DFT results

crystal  space group  system  functional  remark  result  lab value
AuCuSn2  P-3m1, no. 164  -  PET-OMAD-S (machine-learned potential)  -  shear modulus (Hill average) 28.21 GPa; Young's modulus (Hill average) 76.21 GPa; elastic constant C11 110.9 GPa; elastic constant C12 72.54 GPa; elastic constant C13 62.50 GPa; elastic constant C33 151.9 GPa  -
Sc2CuSiN4  P-6m2  -  SevenNet-l3i5 (machine-learned potential)  -  shear modulus (Hill average) 21.35 GPa; Young's modulus (Hill average) 61.10 GPa; elastic constant C11 156.7 GPa; elastic constant C12 142.4 GPa; elastic constant C13 129.8 GPa; elastic constant C33 212.3 GPa  -
Mo3N4W  P-6m2, no. 187  -  MACE-MPA-0 (machine-learned potential)  -  shear modulus (Hill average) 210.5 GPa; Young's modulus (Hill average) 542.7 GPa; elastic constant C11 693.8 GPa; elastic constant C12 308.3 GPa; elastic constant C13 249.1 GPa; elastic constant C33 870.8 GPa  -
SiC  P-6m2  -  GGA-PBEsol  -  shear modulus (Hill average) 158.8 GPa; Young's modulus (Hill average) 376.7 GPa; elastic constant C11 476.9 GPa; elastic constant C12 89.60 GPa; elastic constant C13 32.95 GPa  SiC (hexagonal, P63mc): Young's modulus = 480 GPa (293 K); SiC (phase not stated): shear modulus = 179 GPa (ceramic, 293 K, sintered)
Ag2AlGaO4  P-6m2, no. 187  -  MACE-MPA-0 (machine-learned potential)  -  shear modulus (Hill average) 61.63 GPa; Young's modulus (Hill average) 162.3 GPa; elastic constant C11 241.1 GPa; elastic constant C12 86.29 GPa; elastic constant C13 67.04 GPa; elastic constant C33 439.1 GPa  -
CdMgO4Zn2  P1, no. 1  -  MACE-MPA-0 (machine-learned potential)  -  shear modulus (Hill average) 26.66 GPa; Young's modulus (Hill average) 73.22 GPa; highest zone-centre vibration of the computed cell 558.1 cm⁻¹; energy relative to the Amm2 order -4.324 meV/atom; Poisson's ratio (Hill average) 0.373; longitudinal speed of sound in a polycrystal 5.183 km/s  -
C8Si7Sn  P3m1, no. 156  -  PET-OMAD-S (machine-learned potential)  -  shear modulus (Hill average) 148.3 GPa; Young's modulus (Hill average) 356.7 GPa; elastic constant C11 427.5 GPa; elastic constant C12 106.8 GPa; elastic constant C13 58.91 GPa; elastic constant C33 493.6 GPa  -
NiPd2PtSi4  P4mm, no. 99  -  MACE-MPA-0 (machine-learned potential)  -  shear modulus (Hill average) 61.63 GPa; Young's modulus (Hill average) 164.7 GPa; elastic constant C11 202.7 GPa; elastic constant C12 146.7 GPa; elastic constant C13 123.5 GPa; elastic constant C33 346.2 GPa  -
O3SiZn  Cm, no. 8  -  SevenNet-l3i5 (machine-learned potential)  -  shear modulus (Hill average) 31.86 GPa; Young's modulus (Hill average) 82.62 GPa; Poisson's ratio (Hill average) 0.296; longitudinal speed of sound in a polycrystal 5.022 km/s; transverse speed of sound in a polycrystal 2.701 km/s; elastic Debye temperature 406.7 K  -
BiNa6Sb  P-6m2, no. 187  -  GGA-PBEsol  -  shear modulus (Hill average) 11.94 GPa; Young's modulus (Hill average) 29.65 GPa; elastic constant C11 40.93 GPa; elastic constant C12 14.96 GPa; elastic constant C13 3.94 GPa; elastic constant C33 45.01 GPa  -
Zn5SSe3Te  Imm2  -  GGA-PBE  -  shear modulus (Hill average) 26.90 GPa; Young's modulus (Hill average) 69.47 GPa; Poisson's ratio (Hill average) 0.291; longitudinal speed of sound in a polycrystal 4.268 km/s; transverse speed of sound in a polycrystal 2.317 km/s  -
AsLi2NbO6  R3, no. 146  -  SevenNet-0 (machine-learned potential)  -  shear modulus (Hill average) 25.88 GPa; Young's modulus (Hill average) 69.33 GPa; elastic constant C11 193.0 GPa; elastic constant C12 92.25 GPa; elastic constant C13 14.76 GPa; elastic constant C33 93.69 GPa  -
O8Si3Sn  Immm, no. 71  -  MACE-MPA-0 (machine-learned potential)  -  shear modulus (Hill average) 150.3 GPa; Young's modulus (Hill average) 375.1 GPa; Poisson's ratio (Hill average) 0.248; longitudinal speed of sound in a polycrystal 9.495 km/s; transverse speed of sound in a polycrystal 5.496 km/s; elastic Debye temperature 866.6 K  -
Co3PtSi8  Pmmm  -  GFN1-xTB (tight binding)  -  shear modulus (Hill average) 28.39 GPa; Young's modulus (Hill average) 80.08 GPa  -
wurtzite CdTe  P63mc, no. 186  -  GGA-PBEsol  -  shear modulus (Hill average) 13.81 GPa; Young's modulus (Hill average) 37.32 GPa; elastic constant C11 61.06 GPa; elastic constant C12 35.04 GPa; elastic constant C13 28.21 GPa  CdTe (F-43m): shear modulus = 14.2 GPa; CdTe (cubic, F-43m): Young's modulus = 36.52 GPa
CIn2N  P4/mmm, no. 123  -  PET-MAD-S 1.6 (machine-learned potential)  -  shear modulus (Hill average) 82.62 GPa; Young's modulus (Hill average) 211.1 GPa; elastic constant C11 252.8 GPa; elastic constant C12 117.0 GPa; elastic constant C13 108.8 GPa; elastic constant C33 251.1 GPa  -
BiCa2NbO6  Amm2, no. 38  constrained to the Sr2BiNbO6 lattice  GGA-PBEsol  -  shear modulus (Hill average) 14.52 GPa; Young's modulus (Hill average) 37.94 GPa; Poisson's ratio (Hill average) 0.306; longitudinal speed of sound in a polycrystal 3.871 km/s; transverse speed of sound in a polycrystal 2.045 km/s  -
rock-salt GeSe  Fm-3m  -  GGA-PBEsol  -  shear modulus (Hill average) 49.61 GPa; Young's modulus (Hill average) 119.2 GPa; elastic constant C11 187.9 GPa; elastic constant C12 5.77 GPa; elastic constant C44 32.23 GPa; Poisson's ratio (Hill average) 0.201  -
ScNbC2  R-3m  -  PET-OMat-S (machine-learned potential)  -  shear modulus (Hill average) 161.0 GPa; Young's modulus (Hill average) 388.4 GPa; elastic constant C11 440.8 GPa; elastic constant C12 108.0 GPa; elastic constant C13 120.7 GPa; elastic constant C33 404.4 GPa  -
HgSe2Zn  P3m1, no. 156  -  LDA  doubtful  shear modulus (Hill average) 19.69 GPa; Young's modulus (Hill average) 53.37 GPa; elastic constant C11 83.92 GPa; elastic constant C12 50.09 GPa; elastic constant C13 43.62 GPa; elastic constant C33 115.4 GPa  -
PtGe  F-43m  on the lattice of SnGe  PET-MAD-S 1.6 (machine-learned potential)  -  shear modulus (Hill average) 12.04 GPa; Young's modulus (Hill average) 30.27 GPa; elastic constant C11 43.13 GPa; elastic constant C12 9.62 GPa; elastic constant C44 9.63 GPa  -
InAl5P2As4  Pmm2  -  GFN1-xTB (tight binding)  -  shear modulus (Hill average) 25.68 GPa; Young's modulus (Hill average) 68.42 GPa; Poisson's ratio (Hill average) 0.332; Vickers hardness (empirical estimate) 3.878 GPa; longitudinal speed of sound in a polycrystal 5.183 km/s; transverse speed of sound in a polycrystal 2.598 km/s  -
Al2Ga4P3Sb3  Pm, no. 6  -  GGA-PBEsol  doubtful  shear modulus (Hill average) 33.85 GPa; Young's modulus (Hill average) 86.38 GPa; Poisson's ratio (Hill average) 0.276; Vickers hardness (empirical estimate) 5.111 GPa; longitudinal speed of sound in a polycrystal 4.926 km/s; transverse speed of sound in a polycrystal 2.740 km/s  -
BeTe  F-43m  -  PET-OMAD-S (machine-learned potential)  -  shear modulus (Hill average) 38.35 GPa; Young's modulus (Hill average) 94.35 GPa; elastic constant C11 94.39 GPa; elastic constant C12 40.23 GPa; elastic constant C44 48.42 GPa; Poisson's ratio (Hill average) 0.230  BeTe (F-43m): C11 = 89 GPa (film, Raman frequencies of folded acoustic phonons)
Ag3PdSn4  P2/m, no. 10  -  PET-OMAD-S (machine-learned potential)  -  shear modulus (Hill average) 16.00 GPa; Young's modulus (Hill average) 44.79 GPa; Poisson's ratio (Hill average) 0.400; longitudinal speed of sound in a polycrystal 3.333 km/s; transverse speed of sound in a polycrystal 1.360 km/s; elastic Debye temperature 164.3 K  -
HgS2Se2Zn3  Cm, no. 8  -  Stillinger-Weber (force field)  -  shear modulus (Hill average) 31.06 GPa; Young's modulus (Hill average) 82.27 GPa; Poisson's ratio (Hill average) 0.325; longitudinal speed of sound in a polycrystal 4.589 km/s; transverse speed of sound in a polycrystal 2.339 km/s; elastic Debye temperature 275.9 K  -
Al5As2P3  R3m, no. 160  -  PET-OMat-S (machine-learned potential)  -  shear modulus (Hill average) 43.71 GPa; Young's modulus (Hill average) 109.9 GPa; elastic constant C11 141.5 GPa; elastic constant C12 46.96 GPa; elastic constant C13 37.61 GPa; elastic constant C33 152.5 GPa  -
Ag2CaO2  C2/c, no. 15  -  revPBE  -  shear modulus (Hill average) 11.87 GPa; Young's modulus (Hill average) 32.33 GPa; Poisson's ratio (Hill average) 0.362; longitudinal speed of sound in a polycrystal 3.319 km/s; transverse speed of sound in a polycrystal 1.544 km/s  -
Ge4Sn3Te7  C2/m, no. 12  -  PET-MAD-S 1.6 (machine-learned potential)  -  shear modulus (Hill average) 26.98 GPa; Young's modulus (Hill average) 65.95 GPa; Poisson's ratio (Hill average) 0.222; longitudinal speed of sound in a polycrystal 3.474 km/s; transverse speed of sound in a polycrystal 2.076 km/s; elastic Debye temperature 222.2 K  -
AlGa2N3  P3m1, no. 156  -  GGA-PBEsol  -  shear modulus (Hill average) 110.2 GPa; Young's modulus (Hill average) 277.6 GPa; elastic constant C11 375.8 GPa; elastic constant C12 118.5 GPa; elastic constant C13 85.22 GPa  -
In2NP  P-4m2, no. 115  -  PET-MAD-S 1.6 (machine-learned potential)  -  shear modulus (Hill average) 38.61 GPa; Young's modulus (Hill average) 101.8 GPa; elastic constant C11 163.0 GPa; elastic constant C12 45.89 GPa; elastic constant C13 77.67 GPa; elastic constant C33 112.1 GPa  -
Cd3S5SeZn3  Cm, no. 8  -  Stillinger-Weber (force field)  -  shear modulus (Hill average) 36.79 GPa; Young's modulus (Hill average) 93.97 GPa  -